At the DFT-r2SCAN level, triclinic InMg7Ag24F48 (P-1, No. 2) shows an E_f of -1.97 eV atom⁻¹. According to DFT-r2SCAN, monoclinic PtGeAs (P2/m, No. 10) has an E_f of -0.42 eV atom⁻¹. According to DFT-r2SCAN, orthorhombic AlSr3Ge2 (Pnma, No. 62) has an E_f of -0.59 eV atom⁻¹. At the DFT-r2SCAN level, orthorhombic MgCaGe (Pnma, No. 62) shows an E_f of -0.66 eV atom⁻¹. At the DFT-HSE06 level, delafossite CuFeO2 (R-3m) shows an E_f of -1.28 eV atom⁻¹. In experiments on CuFeO2 (R-3m), the formation enthalpy is -512.9 kJ/mol (298 K, Kubaschewski's thermochemical tables). According to r2SCAN+D4, SbAsSe3 (Pnma) has an E_f of -0.19 eV atom⁻¹. According to DFT-r2SCAN, hexagonal Mg (P6_3/mmc, No. 194) (no spin) has an E_f of 0.09 eV atom⁻¹. At the vdW-DF3-opt2 level, triclinic ZrHgS2 (P-1, No. 2) shows an E_f of -1.21 eV atom⁻¹. According to r2SCAN+rVV10, monoclinic Cu2MgCa2 (C2/c, No. 15) has an E_f of -0.08 eV atom⁻¹. According to DFT-r2SCAN, monoclinic Ti2SrO5 (C2, No. 5) has an E_f of -3.39 eV atom⁻¹. At the DFT-r2SCAN level, triclinic Hf7CeO16 (P1, No. 1) shows an E_f of -3.75 eV atom⁻¹. At the r2SCAN+rVV10 level, triclinic CrLi4O5 (P-1, No. 2) shows an E_f of -2.09 eV atom⁻¹. According to DFT-r2SCAN, trigonal GaInTe (P3m1, No. 156) has an E_f of -0.19 eV atom⁻¹. At the r2SCAN+rVV10 level, trigonal Sn2Cu2Ca3P4 (P-3m1, No. 164) shows an E_f of -0.81 eV atom⁻¹. According to DFT-r2SCAN, monoclinic In2Li2SiS6 (Cc, No. 9) has an E_f of -1.04 eV atom⁻¹. According to DFT-HSE06, orthorhombic Sn2Ca3O7 (Cmc2_1, No. 36) has an E_f of -2.41 eV atom⁻¹.